Computed values

AsBi2SbSc4 in P2/m, point defect Te_Sb, 1-in-4 replacement by DFT-HSE06 (remark: doubtful: it includes the strain energy of another functional's geometry) → substitution energy -0.56 eV
AsCaCu in I4_1md, neutral point defect Cu_As, 30 atoms per supercell by HSE03 → density of states within about 0.4 eV of the Fermi level 0.269 states/eV per atom
alpha-cristobalite germanium dioxide in P4_12_12, point defect Sc_Ge, 1-in-8 replacement by DFT-HSE06 → calculated widest gap near the Fermi level 3.067 eV, calculated gap between filled and empty levels 2.201 eV, net spin moment of the cell 1 μB, largest spin moment on one atom 0.431 μB; vs observed: undoped GeO2 (rutile, P42/mnm): band gap = 4.68 eV (10 K, optical absorption)
CoGaSn in F-43m, Cu substituting for Ga, 1 in 8 by WC → density of states within about 0.4 eV of the Fermi level 0.704 states/eV per atom
Cr3Si-type NiV3, point defect Pb_Ni, 1-in-8 replacement by r2SCAN+rVV10 → density of states within about 0.4 eV of the Fermi level 1.259 states/eV per atom
Mg5MnPt6 in Immm, neutral point defect Pt_Mg (site 3 of 3), 24 atoms per supercell by DFT-r2SCAN → density of states within about 0.4 eV of the Fermi level 0.282 states/eV per atom, spin polarisation near the Fermi level 1.96 %, net spin moment of the cell 9.284 μB, largest spin moment on one atom 4.187 μB
Ir2Nb3Ti3 in Pmm2, neutral point defect V_Ti (site 2 of 2), 32 atoms per supercell by HSE12s → density of states within about 0.4 eV of the Fermi level 0.684 states/eV per atom
CaCsF2H in P4/mmm, point defect Rb_Cs, 1-in-8 replacement by DFT-HSE06 → substitution energy 0.04 eV
InBiO2 in R-3m, Cd substituting for In, 1 in 7 by DFT-r2SCAN (remark: doubtful) → substitution energy 0.98 eV
In2SiS2Se in P-1, sheet, 2 layers by HISS → calculated band gap 2.26 eV
CsPS3 in Immm by DFT-PBEsol → bulk modulus 9 GPa
Pt5Ge2 in C2/c, (110) surface, 9.9 Å film by DFT-r2SCAN → work function 5.29 eV
BiGaSe3 in P2_1/m, (010) surface plane, 15.6 Å thick by EV93 (remark: doubtful: the cells may differ in a second way, such as a distortion that only some of them made, so their differences needn't come from the stated change) → ionization energy 4.84 eV
HfZrSnN in P-6m2, neutral Zr interstitial, 32-atom cell by DFT-r2SCAN → largest shift of a host atom 1.977 Å
FHK2 in R-3m by HISS → calculated band gap 5.23 eV
Mg2SiO4 in Fd-3m by HISS → calculated widest gap near the Fermi level 8.419 eV, calculated gap between filled and empty levels 8.419 eV; vs observed: Mg2SiO4 (forsterite, Pnma): band gap = 8.7 eV (300 K, normal-incidence specular reflectance)
KS2Tb in R-3m by DFT-PBEsol → calculated widest gap near the Fermi level 0.902 eV, calculated gap between filled and empty levels 0.198 eV
calcium metavanadate in C2/m by DFT-r2SCAN → lattice constant a 10.13 Å, lattice constant b 3.636 Å, lattice constant c 7.130 Å; vs observed: a = 10.049, b = 3.671, c = 7.033 Å (powder XRD, on the paper's own axes)
Au2Ba3Ge4, (001) surface slab, ~9 Å thick, indexed on the ordered crystal's axes, outermost Ba replaced by Sr by HSE03 → work function 3.61 eV
Ag2Ca3Zn7 in C2/m, neutral point defect V_Ca (20-fold site), 36 atoms per supercell by r2SCAN+D4 → density of states within about 0.4 eV of the Fermi level 0.424 states/eV per atom
CaRhSi in P4/nmm, In substituting for Si, 1 in 8 by DFT (LDA) → density of states within about 0.4 eV of the Fermi level 0.531 states/eV per atom
rhombohedral LaGaO3 in R-3c, H substituting for O, 1 in 18 by SevenNet-0 (machine-learned potential) → substitution energy 4.37 eV
BrIPb in R-3m, neutral point defect Br_i, 24-atom supercell, elemental reference states by vdW-DF-C09 (remark: doubtful: it includes the strain energy of another functional's geometry) → formation energy 0.01 eV
Co3Ni in Pm-3m by LDA+SOC → density of states within about 0.2 eV of the Fermi level 1.136 states/eV per atom, largest spin moment on one atom 1.577 μB, largest orbital moment on one atom, in size 0.069 μB
AgAsS in Pnma, point defect Bi_As, 1-in-8 replacement by PET-OMat-S (machine-learned potential) → substitution energy 0.10 eV
As2Ir2Sr in I4/mmm, (100) surface plane, 4.0 Å thick by r2SCAN+SOC → density of states within about 0.2 eV of the Fermi level 0.884 states/eV per atom
GeHfO8SiZr in I-4m2 by SOGGA → mean electronic relative permittivity 4.249, long-wavelength refractive index (mean over directions) 2.061, birefringence (extraordinary less ordinary index) 0.084
Au2BaSe4Sn in I222 by DFT-HSE06 → electron effective mass 0.36 electron masses
As7Ga2In5 in R3m, point defect Ge_Ga (site 1 of 2), doped with 16.7% germanium by DFT-HSE06 → calculated gap between filled and empty levels 0.000 eV
molybdenum nitride trichloride in P-1 by rVV10 → calculated smallest direct gap 1.532 eV
AlTi2W in Fm-3m, neutral point defect Al_W, 32 atoms per supercell by r2SCAN+SOC → density of states within about 0.4 eV of the Fermi level 0.532 states/eV per atom
AgBr6MnSnTl in R3 by MS0 → formation energy -0.79 eV per atom